Simulation summary

Formula & Symmetry & System & Method & Result & experimental value \\
\hline
La$_{2}$NH$_{3}$ & P4$_{2}$/mcm, no. 132 & - & HSEsol & ΔE$_{f}$ -0.97 eV per atom & - \\
LiPt2O3 & C2/m & no spin & r2SCAN & calculated band-gap energy 0.46 eV & - \\
K$_{2}$Cr$_{3}$S$_{4}$ & Cm, no. 8 & - & r2SCAN & ΔE$_{f}$ -1.06 eV per atom & - \\
hexagonal Sb$_{2}$Te & - & - & PBE & D$_{calc}$ 6.26 g/cc; energy relative to competing phases 4 meV per atom; cohesive energy (E$_{coh}$) 2.67 eV per atom; DOS at E$_{F}$ 0.057 per eV per atom & - \\
TlCuTiF7 & P-1 & - & r2SCAN+U & ΔE$_{f}$ -2.76 eV per atom & - \\
rhombohedral CsHSO3 & R3m & - & PBE & ΔE$_{f}$ -1.41 eV per atom & - \\
CsLuS2 & R-3m & - & r2SCAN+rVV10 & D$_{calc}$ 5.66 g/cc; cohesive energy (E$_{coh}$) 5.00 eV per atom & - \\
Zn2BeMnTe4 & I-42m & - & r2SCAN+rVV10 & V/N 27.3 A^3/atom & - \\
MnOF$_{2}$ & Cc, no. 9 & - & r2SCAN & V/N 10.4 A^3/atom & - \\
Ni$_{12}$Fe$_{11}$TiO$_{32}$ & R$\bar{3}$m, no. 166 & - & derived from a Pourbaix diagram (r2SCAN+U, with tabulated energies of ions and oxides) & max. ΔG$_{pbx}$ per Ni atom (pH 14, 0.6 to 1.5 V) 0.23 eV & - \\
YScO$_{3}$ (yttrium scandate) & C2/m, no. 12 & - & r2SCAN & D$_{calc}$ 4.10 g/cc; energy relative to competing phases 139 meV per atom; cohesive energy (E$_{coh}$) 7.06 eV per atom & YScO3 (perovskite, Pnma): density = 4.931 g/cm³ (from unit-cell volume) \\
K$_{2}$ZnSiO$_{4}$ & Pc, no. 7 & - & PBE & net spin moment 0.00 μB/atom & - \\
HfTaBe4C4 & P-3m1 & - & r2SCAN & D$_{calc}$ 8.35 g/cc; energy relative to competing phases 31 meV per atom; cohesive energy (E$_{coh}$) 6.51 eV per atom; DOS at E$_{F}$ 0.08 per eV per atom & - \\
Li$_{2}$NiCoO$_{4}$ & P2/m, no. 10 & - & r2SCAN+U & D$_{calc}$ 4.97 g/cc; energy relative to competing phases 10 meV per atom; DOS at E$_{F}$ 0.03 per eV per atom & - \\
CrF2 & P21/c & - & HSE06+D3 & calculated direct band gap 3.92 eV; D$_{calc}$ 3.87 g/cc & density = 3.79 g/cm³ (298 K) \\
FeBrF$_{2}$ & Immm, no. 71 & - & r2SCAN+U & V/N 19.0 A^3/atom & - \\
Rb$_{4}$MnSe$_{3}$ & Cc, no. 9 & - & r2SCAN & ΔE$_{f}$ -1.14 eV per atom & - \\
Ni$_{2}$Mn$_{3}$O$_{8}$ & R$\bar{3}$m, no. 166 & - & r2SCAN & maximum local magnetic moment 2.56 μ_B; saturation magnetisation μ_0M_s 0.77 T; energy of the lowest non-ferromagnetic order relative to the ferromagnetic state -76 meV per magnetic atom & - \\
CuNiF$_{6}$ & P$\bar{1}$, no. 2 & - & r2SCAN+U & maximum local magnetic moment 1.58 μ_B; saturation magnetisation μ_0M_s 0.13 T & - \\
KF & Fm-3m & - & DD-r2SCANH & calculated band-gap energy 12.25 eV & band gap = 11.0 eV (NaCl structure, approximate value) \\
BaPoTeO$_{6}$ & P$\bar{6}$c2, no. 188 & - & r2SCAN & ΔE$_{f}$ -1.64 eV per atom & - \\
BiTeI (bismuth telluride iodide) & P3m1, no. 156 & - & r2SCAN with spin-orbit coupling & fraction of the CBM spin texture along a single axis (r2SCAN) 50 %; valence-band-edge valley splitting calculated with r²SCAN 0.000 meV & - \\
Rb$_{3}$AlO$_{3}$ & C2/m, no. 12 & - & r2SCAN & D$_{calc}$ 4.04 g/cc; energy relative to competing phases -62 meV per atom; cohesive energy (E$_{coh}$) 4.16 eV per atom & - \\
CsTl$_{4}$F$_{5}$ & I4, no. 79 & - & HSEsol & V/N 22.8 A^3/atom & - \\
Y$_{3}$FeO$_{6}$ & Cmc2$_{1}$, no. 36 & - & PBE & D$_{calc}$ 5.14 g/cc; energy relative to competing phases 15 meV per atom; cohesive energy (E$_{coh}$) 6.62 eV per atom & - \\
Ca$_{3}$Bi$_{2}$ (calcium bismuthide) & R$\bar{3}$c, no. 167 & - & r2SCAN+rVV10 & V/N 38.5 A^3/atom & - \\
Cs$_{2}$Li$_{2}$TiO$_{4}$ & P$\bar{1}$, no. 2 & - & r2SCAN & D$_{calc}$ 4.23 g/cc; energy relative to competing phases -14 meV per atom; cohesive energy (E$_{coh}$) 4.71 eV per atom & - \\
Ag$_{2}$MnSe$_{2}$ & P$\bar{3}$m1, no. 164 & - & r2SCAN+rVV10 & net spin moment 0.00 μB/atom & - \\
As4O9F2 & I4/m & - & r2SCAN+rVV10 & ΔE$_{f}$ -1.41 eV per atom & - \\
NaBiO$_{2}$ & Ibam, no. 72 & - & r2SCAN & ΔE$_{f}$ -1.37 eV per atom & - \\
Zr5FeSb3 & P63/mcm & - & r2SCAN & V/N 20.9 A^3/atom & - \\
La$_{3}$Zn$_{3}$SbSi$_{2}$O$_{14}$ & P321, no. 150 & - & HSE06 & calculated band-gap energy 5.29 eV & - \\